DFT results

crystal  symmetry  method  V/N [Å³ per atom]  experimental value
CsCl-type CdTm  #221  DFT (r2SCAN)  25.9  volume 24.21 Å³/atom (diffraction)